Calculated properties

1. Zr$_{2}$PdH$_{2}$ (I4/mmm), (100)-oriented surface, 4.7 Å thick film: PBEsol+DMFT computed energy band gap 0.00 eV
2. Fe$_{3}$Co$_{2}$Pt (P$\bar{3}$m1), (10$\bar{1}$0)-oriented surface, 3.5 Å thick film: SevenNet-l3i5 (machine-learned potential) specific surface energy 2.01 J/m^2
3. orthorhombic LuFeO$_{3}$ (Pnma), (100)-oriented surface, 11.0 Å thick film: PBEsol (remark: doubtful: the reference from which the result counts may be unsound) specific surface energy 1.15 J/m^2
4. Sr2TeSeV4O16 (C2/m): PBEsol (remark: doubtful: two programs disagree under PBEsol) extinction coefficient at 589 nm 0.204, extinction coefficient at 193 nm 1.598
5. In$_{2}$NP (Cm), v$_{In}^{×}$ defect (site 5 of 6), supercell of 36 atoms: HISS (remark: doubtful: the moment doesn't fit the electron count, so bands are partly filled on this k-mesh) computed largest gap near E$_{F}$ 0.387 eV, computed HOMO-LUMO gap 0.000 eV, M$_{tot}$ per cell 2.501 μ_B, highest spin moment of any atom 0.797 μ_B
6. Ti3NbGe8 (C222), neutral Ge vacancy (next to 5 Ge, 1 Nb and 4 Ti), 24-atom cell: rev-vdW-DF2 density of states within about 0.4 eV of the Fermi energy 0.483 states/eV per atom
7. Sc$_{6}$Pb$_{2}$S (P$\bar{3}$m1): r2SCAN volume 22.6 Å^3/atom
8. ZrSSe (P2/m), isolated sheet, 4L: HSE06+D3 computed energy band gap 1.20 eV [observed: bulk ZrSSe (alloy, P-3m1): band gap = 1.32 eV (optical absorption)]
9. NiAs-type CoS (P63/mmc): MS-PBEl density of states within about 0.2 eV of the Fermi energy 0.489 states/eV per atom, avg. Fermi velocity v$_{F}$ 4.148 10⁵ m/s
10. CrIn$_{2}$S$_{4}$ (Imma): PBEsol+DMFT largest lasting magnetic moment of any d shell in the paramagnetic regime 3.485 μ_B, largest instantaneous d-shell magnetic moment 3.677 μ_B
11. Ag$_{2}$In$_{2}$S$_{3}$Te (C2), As$_{Te}$ defect, x_As = 20%: HISS (remark: doubtful) computed largest gap near E$_{F}$ 1.032 eV, computed HOMO-LUMO gap 1.032 eV
12. Au$_{13}$Cu$_{3}$ (Amm2): r2SCAN+SOC density of states within about 0.4 eV of the Fermi energy 0.276 states/eV per atom
13. Ag$_{3}$Ga$_{2}$ (R$\bar{3}$), (10$\bar{1}$1)-oriented surface, 12.0 Å thick film: LDA (remark: doubtful: it includes the strain energy of another functional's geometry) specific surface energy 0.68 J/m^2
14. ZrTi6Ge4 (R-3m): HSE06 density of states within about 0.4 eV of the Fermi energy 0.668 states/eV per atom
15. LaPtPdIn (P6$_{3}$mc), (10$\bar{1}$0)-oriented surface, 4.0 Å thick film: r2SCAN mean distance to the closest neighbouring atom 2.679 Å, distance between the top and bottom atomic planes of the slab 2.694 Å, shortest interatomic contact 2.660 Å
16. BaZnCl$_{4}$ (Pbcn), (001)-oriented surface, 10.2 Å thick film: vdW-DF2 EA 3.61 eV
17. scheelite-type BaWO4 (I41/a), Lu substituting for Ba, 1 in 4: PBEsol computed largest gap near E$_{F}$ 3.690 eV, computed HOMO-LUMO gap 0.000 eV
18. GeS$_{2}$ (I$\bar{4}$2d), Cd$_{Ge}$ defect, 1 out of 10: r2SCAN cell length a 5.550 Å, unit-cell parameter c 9.390 Å, mean distance between the dopant and its 4 nearest neighbours 2.514 Å, relative change in volume per atom 0.054 %
19. Mg$_{5}$Ga$_{4}$Al$_{4}$ (I4/m): SevenNet-l3i5 (machine-learned potential) frequency of the lowest Γ-point optical mode (negative values denote imaginary frequencies) 63.27 cm-1
20. LiBa$_{5}$Nb$_{4}$O$_{15}$ (R$\bar{3}$m), F$_{O}$ defect (site 1 of 3), 1 out of 15: PBEsol density of states within about 0.4 eV of the Fermi energy 0.194 states/eV per atom
21. SrYSe$_{2}$F (P4/nmm), (101)-oriented surface, 7.8 Å thick film: optB88-vdW computed energy band gap 1.40 eV
22. SnSi$_{11}$ (Pm), B$_{Si}$ defect (site 6 of 11), 1 out of 22: HSE06 computed largest gap near E$_{F}$ 0.395 eV, computed HOMO-LUMO gap 0.000 eV
23. Y$_{5}$Ir$_{4}$Ni (P4/mmm), (110)-oriented surface, 7.1 Å thick film: HSE06 computed energy band gap 0.00 eV
24. cubic CaSiO$_{3}$ perovskite: HISS incompressibility 260 GPa [observed: bulk modulus = 246 GPa (perovskite, 298 K, extrapolated to zero pressure (unquenchable phase), K0' fixed at 4, XRD compression)]
25. Zn$_{2}$Cu$_{3}$NiSe$_{8}$ (Imm2): r2SCAN mean Cu–neighbor distance (4 nearest neighbors) 2.434 Å
26. Sc$_{6}$Zr$_{3}$SO$_{2}$ (C2/m): LDA (remark: doubtful: it includes the strain energy of another functional's geometry) ΔE$_{f}$ -1.38 eV per atom
27. 2H-Si, substitutional vanadium atom, 1 out of 36: r2SCAN (remark: doubtful: the moment doesn't fit the electron count, so bands are partly filled on this k-mesh) M$_{tot}$ per cell 1.149 μ_B, highest spin moment of any atom 1.346 μ_B
28. Ag$_{3}$SiTe$_{4}$ (Pmn2$_{1}$), (010)-oriented surface, 7.6 Å thick film: MACE-MPA-0 (machine-learned potential) specific surface energy 0.10 J/m^2
29. CaMgO2, (010) film, about 9 Å thick: HSEsol EA 1.03 eV
30. LiNbO3-type MgTiO3 (R3c), Mo substituting for Ti, 1 in 8: PBE0 computed HOMO-LUMO gap 2.485 eV, M$_{tot}$ per cell 2 μ_B, highest spin moment of any atom 1.628 μ_B
31. TiPt$_{2}$ (Immm), (010)-oriented surface, 7.5 Å thick film: r2SCAN+SOC work function φ 4.55 eV
32. TiRh2Pd (P4/mmm), neutral Ti-on-Pd antisite, 32-atom cell: GAM density of states within about 0.4 eV of the Fermi energy 0.895 states/eV per atom